DFT results

| Crystal | Space group | System | Theory | Remark | Result | measured |
|---|---|---|---|---|---|---|
| Si5C | - | (11-20) slab, ≈7-Å-thick layer, film plane {110} in the underlying cubic frame | revPBE | - | density of electronic states g(E) within roughly 0.2 eV on either side of the Fermi level 0.188 states/eV per atom | - |
| orthorhombic Si2GeO6 | No. 21 | - | HSE06@PBE | - | theoretical band gap E_g 6.40 eV | - |
| tetragonal Au | No. 139 | (001)-oriented surface, 5.7 Å thick film | DFT (LDA) | - | theoretical band gap E_g 0.00 eV | bulk Au (Fm-3m): band gap 0 eV (a metal, no gap) |
| orthorhombic TiPtGe2 | No. 26 | (010)-oriented surface, 12.9 Å thick film | DFT-PBE | - | surface formation energy 1.25 J/m² | - |
| rock-salt SnTe | - | copper substituting for tin (CuSn), 1-in-16 replacement | PET-OMat-S (machine-learned potential) | - | energy of substitution 0.66 eV | - |
| C54 TiSi2 | - | (001)-oriented surface, 4.3 Å thick film | DFT-r2SCAN | - | density of electronic states g(E) within roughly 0.2 eV on either side of the Fermi level 0.714 states/eV per atom | - |
| tetragonal Pb4SnS3Te2 | No. 107 | - | DFT-PBE | - | ΔE_f -0.43 eV/atom | - |
| rhombohedral TiNbC2 | No. 166 | boron substituting for carbon (BC), with 25% boron | DFT-r2SCAN | - | unit-cell edge length a 3.144 angstrom; lattice constant c 15.40 angstrom; ⟨d_NN⟩ (dopant site, 6-fold coordination) 2.252 angstrom; ΔV/V (per-atom volumes) 2.452 % | - |
| tetragonal WSi2 | No. 139 | neutral tungsten vacancy (VW), periodic cell with 27 atoms | RPBE | - | density of electronic states g(E) within roughly 0.4 eV on either side of the Fermi level 0.155 states/eV per atom | - |
| hexagonal NaNbSeS | No. 187 | (11-20)-oriented surface, 6.8 Å thick film | DFT-PBE | - | electron affinity 3.03 eV | - |
| CdZnTe2 | P3m1 | In substituting for Cd (site 1 of 2), 1 in 8 | AM05 | doubtful: it includes the strain energy of another functional's geometry | energy of substitution 0.83 eV | - |
| α-cristobalite SiO2 | - | (001)-oriented surface, 8.9 Å thick film | PW91 | - | E_vac − E_VBM 8.22 eV | SiO2 (amorphous): ionisation energy 9.4 eV |